{"compound": "orthorhombic silicon disulfide", "method": "rVV10", "lattice constant a [Å]": 5.486, "lattice constant b [Å]": 9.525, "lattice constant c [Å]": 5.593, "observed": "a = 5.564 Å (structure determination, on the paper's own axes)"}
{"compound": "Pd2AsSe", "space_group": "P2_1/c, monoclinic", "system": "neutral interstitial selenium, 32-atom cell, μi = μi(pure element)", "method": "HSE", "remark": "doubtful: it includes the strain energy of another functional's geometry", "defect formation energy [eV]": 2.1}
{"compound": "Rb2PoCl6", "space_group": "I4/m, tetragonal", "system": "(101) slab, 11.9 Å thick", "method": "HSEsol", "calculated band gap [eV]": 4.3}
{"compound": "Fe6Co5Ni", "space_group": "P-3m1, trigonal", "system": "(10-10) slab, 10.3 Å thick", "method": "GGA-PBEsol", "mean distance to the nearest neighbour [Å]": 2.345, "distance between the film's outermost nuclei [Å]": 8.993, "shortest distance between two atoms [Å]": 2.233}
{"compound": "Ca2GaSi", "space_group": "Amm2, orthorhombic", "system": "(010) slab, 4.4 Å thick", "method": "SevenNet-0 (machine-learned potential)", "surface energy [J/m2]": 0.7}
{"compound": "SrBiNO5", "space_group": "P1, triclinic", "system": "substitutional antimony on the bismuth site, substituted fraction x = 1/4", "method": "HSE", "substitution energy [eV]": -0.5}
{"compound": "MnFeB8", "space_group": "P2/m, monoclinic", "method": "TPSS", "remark": "doubtful: it includes the strain energy of another functional's geometry", "energy of formation [eV/atom]": -0.2}
{"compound": "2H-tungsten diselenide", "system": "substitutional carbon on the selenium site, substituted fraction x = 1/16", "method": "HSE06+D3(BJ)", "calculated widest gap near the Fermi level [eV]": 0.431, "calculated gap between filled and empty levels [eV]": 0.431, "observed": "WSe2 (P63/mmc): band gap 1.2 eV (n-type)"}
{"compound": "IrGe", "space_group": "Pnma, orthorhombic", "method": "DFT-LDA", "density of states within about 0.2 eV of the Fermi level [states/eV per atom]": 0.552}
{"compound": "MoSSe", "system": "substitutional chlorine on the sulfur site in a sheet, substituted fraction x = 1/12", "method": "r²SCAN", "remark": "doubtful", "work function [eV]": 4.5}
{"compound": "Ba2In2Bi2P", "space_group": "C2/m, monoclinic", "system": "(010) slab, 4.3 Å thick", "method": "GGA-PBEsol", "density of states within about 0.2 eV of the Fermi level [states/eV per atom]": 0.518}
{"compound": "BaSr3O8", "space_group": "Immm, orthorhombic", "method": "SOGGA", "calculated band gap [eV]": 2.5}
{"compound": "InAl4Sb5", "space_group": "I-4", "system": "(100) surface, 14.8 Å film", "method": "HISS+SOC", "electron affinity [eV]": 4.3}
{"compound": "BaGa4O7", "space_group": "C2/c, monoclinic", "system": "neutral oxygen vacancy (site 2 of 4), 24-atom cell, μi = μi(pure element)", "method": "GGA-PBEsol", "defect formation energy [eV]": 4.2}
{"compound": "trimanganese silicide", "space_group": "Pmmn, orthorhombic", "system": "(001) slab, 4.2 Å thick", "method": "HISS", "remark": "doubtful: the cells may differ in a second way, such as a distortion that only some of them made, so their differences needn't come from the stated change", "density of states within about 0.2 eV of the Fermi level [states/eV per atom]": 0.355, "spin polarisation near the Fermi level [%]": 10.05, "largest spin moment on one atom [μB]": 4.031}
{"compound": "Hf6PtIn2", "space_group": "P-62m, hexagonal", "system": "neutral interstitial indium, 27-atom cell, μi = μi(pure element)", "method": "HSE", "remark": "doubtful: it includes the strain energy of another functional's geometry", "defect formation energy [eV]": 3.8}
{"compound": "Ca3MgS3O", "space_group": "Amm2", "method": "GGA-PBEsol", "remark": "doubtful: the cell and its end members may not have kept one structure", "energy of mixing from Ca3MgO4 and Ca3MgS4 in the Cmmm structure [meV/atom]": 72.21}
{"compound": "Co3Al4", "space_group": "R-3m, rhombohedral", "method": "GGA-PBEsol", "remark": "without LO-TO splitting", "top optical phonon [cm-1]": 381}
{"compound": "In2Sn3S7", "space_group": "P2_1/m, monoclinic", "method": "HSE", "calculated widest gap near the Fermi level [eV]": 1.077, "calculated gap between filled and empty levels [eV]": 1.077}
{"compound": "CsH2N", "space_group": "P1, triclinic", "system": "substitutional carbon on the nitrogen site, substituted fraction x = 1/8", "method": "HSE", "calculated widest gap near the Fermi level [eV]": 2.979, "calculated gap between filled and empty levels [eV]": 2.979, "net spin moment of the cell [μB]": 1, "largest spin moment on one atom [μB]": 0.206}
{"compound": "Cr16Si2Al9", "space_group": "C2/m, monoclinic", "system": "short dopant–dopant distance", "method": "GGA-PBEsol", "density of states within about 0.4 eV of the Fermi level [states/eV per atom]": 0.735, "interaction energy of the pair (negative for attraction) [eV]": 0.121}
{"compound": "Cs2Mn3Te4", "space_group": "Ibam, orthorhombic", "system": "substitutional arsenic on the tellurium site, substituted fraction x = 1/16", "method": "r²SCAN+rVV10", "remark": "not the ground state", "calculated widest gap near the Fermi level [eV]": 0.709, "calculated gap between filled and empty levels [eV]": 0.177}
{"compound": "NbW2Pt2Si6", "space_group": "Cm, monoclinic", "method": "optB88-vdW", "remark": "doubtful: it includes the strain energy of another functional's geometry", "energy of formation [eV/atom]": -0.2}
{"compound": "La6C2N", "space_group": "C2/m", "system": "(010) surface, 7.3 Å film", "method": "HSE", "remark": "doubtful: it includes the strain energy of another functional's geometry", "surface energy [J/m2]": 0.8}
{"compound": "Sn3PtS5Se3", "space_group": "Pm, monoclinic", "system": "substitutional tellurium on the sulfur site (site 1 of 5), substituted fraction x = 1/10", "method": "vdW-DF3-opt2", "calculated widest gap near the Fermi level [eV]": 0.496, "calculated gap between filled and empty levels [eV]": 0.496}
{"compound": "BaNiGa2", "space_group": "R-3m, rhombohedral", "system": "(11-20) slab, 4.1 Å thick", "method": "GGA-PBEsol", "work function [eV]": 3.2}
{"compound": "La2Ir4NiGe3", "space_group": "P-4m2", "method": "HSEsol", "density of states within about 0.4 eV of the Fermi level [states/eV per atom]": 0.434}
{"compound": "Rh2NiIn3", "space_group": "P-3m1", "system": "(10-10) surface, 11.6 Å film", "method": "HSE", "remark": "doubtful: it includes the strain energy of another functional's geometry", "surface energy [J/m2]": 1.3}
{"compound": "In7As3Sb4", "space_group": "R3m, rhombohedral", "method": "GGA-PBEsol", "shear modulus (Hill average) [GPa]": 21.52, "Young's modulus (Hill average) [GPa]": 56.01, "elastic constant C11 [GPa]": 79.18, "elastic constant C12 [GPa]": 33.45, "elastic constant C13 [GPa]": 28.01}
{"compound": "UBi2O6", "space_group": "P-3m1, trigonal", "system": "substitutional antimony on the bismuth site, substituted fraction x = 1/8", "method": "HSE", "calculated widest gap near the Fermi level [eV]": 2.545, "calculated gap between filled and empty levels [eV]": 2.545}
{"compound": "CsRbTe3", "space_group": "Cc, monoclinic", "system": "substitutional antimony on the tellurium site (5-fold site), substituted fraction x = 1/18", "method": "GGA-PBEsol", "lattice constant a [Å]": 8.428, "lattice constant b [Å]": 11.74, "lattice constant c [Å]": 8.294, "mean distance from the doped site to its 2 nearest neighbours [Å]": 2.802, "change in volume per atom [%]": 0.551}
{"compound": "magnesium metagermanate", "space_group": "P2_1/m, monoclinic", "system": "2D sheet, 1-layer-thick film", "method": "rev-vdW-DF2", "cleavage energy [J/m2]": 0.4}